HSE06 predicts that Nb2SSeTe2 in #156 (+1% (0001) biaxial strain) has a mean density of states in a window of roughly ±0.4 eV centred on EF of 0.652 states/eV per atom. HSE06 gives PtZn3 in #139 a volume of 14.2 Å3/atom. G0W0+BSE gives AgZnPS2O2 in C2 a binding energy of the first direct exciton of 0.415 eV, a photon energy of the first optically allowed exciton resonance of 4.058 eV and a n(589 nm) with excitonic effects of 2.128. r2SCAN predicts that MnFe3PtNi3 in #44 (+1% (001) biaxial strain) has a lattice constant a of 3.746 Å, a b-axis length of 3.763 Å, a unit cell dimension c of 13.97 Å, a mass per unit volume of 10.01 g cm⁻³, an average nearest-neighbor distance of 2.528 Å and a shortest Fe–X distance (X in the first shell) of 2.501 Å. HSE06 predicts that CaSO in #44 has a volume of 18.3 Å3/atom. r2SCAN predicts that Pt5CuAl4 in #123 has a formation energy of -0.89 eV atom⁻¹. In experiments on unstrained SiO2 (C2/c), the volume is 12.67 Å³/atom (298 K, diffraction). non-SCC DFTB (tight binding) gives moganite (SiO2) in C2/c (+0.8% biaxial strain in the (010) plane) a volume of 12.8 Å3/atom. r2SCAN gives IrIn2 in Fddd (-2.25% uniaxial strain along [100]) a mean density of states in a window of roughly ±0.4 eV centred on EF of 0.484 states/eV per atom, an energy difference ΔE with respect to the unstrained lattice of 4.346 meV per atom and a σ_uniaxial (tensile > 0) of -3.016 GPa. Experimentally, NbC (Fm-3m) has a formation enthalpy of -140.7 kJ/mol (298 K). OFR2 predicts that rock-salt NbC in #225 has a formation energy of -0.70 eV atom⁻¹. r2SCAN gives In2PAs in #6 (+1.5% (100) biaxial strain, out-of-plane dimension fixed) an energy difference ΔE with respect to the unstrained lattice of 5.452 meV per atom and an avg. in-plane stress (+ = tension) of 2.121 GPa. Measurements on CO2 (Pa-3) at ambient pressure find a volume of 14.82 Å³/atom (150 K, diffraction). SevenNet-l3i5+D3(BJ) (machine-learned potential) gives CO2 in P42/mnm (at 4 GPa) a volume of 11.6 Å3/atom. SevenNet-l3i5 (machine-learned potential) predicts that HfNb3Pt8 in #71 has a volume of 16.8 Å3/atom. As measured, Sr2Ti2Sb2OF2 (I4/mmm) has a = 4.109 Å. r2SCAN gives Sr2Ti2Sb2OF2 in #139 a lattice constant a of 4.099 Å, a unit cell dimension c of 21.07 Å, a mass per unit volume of 5.335 g cm⁻³ and an average nearest-neighbor distance of 2.424 Å. HSE06 predicts that Cr5B3 in #140 (+0.75% (001) biaxial strain) has a mean density of states in a window of roughly ±0.4 eV centred on EF of 0.520 states/eV per atom, an energy difference ΔE with respect to the unstrained lattice of 2.067 meV per atom and an avg. in-plane stress (+ = tension) of 4.923 GPa. HSE12 gives Ru2PtAl3 in #123 (under an applied pressure of 5 GPa) a calculated energy band gap of 0.00 eV. HSE12s+SOC predicts that CuAgPO3 in #7 has a conduction-band effective mass of 1.46 m_0. r2SCAN gives Na2TiWN4 in #82 a Hill shear modulus of 38.07 GPa, an E_VRH of 97.62 GPa, an elastic constant C11 of 132.2 GPa, an elastic constant C12 of 36.44 GPa and an elastic constant C13 of 59.83 GPa. PBEsol predicts that Ta2RhAuCo2Cd2 in #115 (+1% (110) biaxial strain) has a lattice constant a of 4.119 Å, a unit cell dimension c of 14.51 Å, a mass per unit volume of 13.55 g cm⁻³, an average nearest-neighbor distance of 2.704 Å, a shortest Co–X distance (X in the first shell) of 2.636 Å and a longest Co bond length in the first coordination shell of 2.940 Å. r2SCAN predicts that Hf5Sb4 in #87 has a mass per unit volume of 10.10 g cm⁻³, an average nearest-neighbor distance of 2.914 Å, a lattice constant a of 10.92 Å and a mean first-shell distance ⟨R⟩ for the Hf site of 3.104 Å. PET-MAD-S 1.6 (machine-learned potential) predicts that La2AgAuO4 in #2 (uniaxially strained by +2% along [010]) has a volume of 18.4 Å3/atom. PBEsol gives Li2TlGaSe4 in #39 a formation energy of -0.71 eV atom⁻¹. r²SCAN+SOC predicts that LiMgLa2Ru2Si4 in #21 has a volume of 18.4 Å3/atom. r²SCAN-L predicts that Hg3SnSeTe3 in #160 has a mean density of states in a window of roughly ±0.2 eV centred on EF of 0.381 states/eV per atom. SevenNet-0 (machine-learned potential) gives ZrNiPdSi2 in #119 a lowest ω_opt(Γ) (< 0 if imaginary) of 116.9 cm^-1. r2SCAN gives Ti4ZrC2Se in P-6m2 a volume of 14.6 Å3/atom. In the lab, unstrained MoO3 (Pnma) shows a volume of 12.69 Å³/atom (diffraction). r²SCAN+rVV10 predicts that MoO3 in #63 (+0.8% (100) biaxial strain) has a volume of 12.4 Å3/atom. r2SCAN predicts that Hf3NiN in Cmcm has a bulk modulus B0 of 184 GPa. r²SCAN+D4 predicts that LaCuOTe in P4/nmm has a lowest ω_opt(Γ) (< 0 if imaginary) of 21.44 cm^-1, an orientationally averaged electronic relative permittivity εr,∞ of 8.023 and a long-wavelength index of refraction (isotropic average) of 2.833. Measurements on Fe (bcc, Im-3m) find a saturation moment per atom of 2.2 μB. PBEsol gives bcc Fe in #229 (spin spiral with a rotation angle of 120°) a net spin moment of 0.00 Bohr magnetons per atom. r2SCAN gives W3MoO12 in #47 (+0.8% (010) biaxial strain) a volume of 13.9 Å3/atom. r2SCAN predicts that Cu3Ni3Sn2 in Pm has a shortest Cu–X distance (X in the first shell) of 2.565 Å and a longest Cu bond length in the first coordination shell of 2.832 Å. r2SCAN gives Ti2TaCu6 in #191 a calculated energy band gap of 0.00 eV.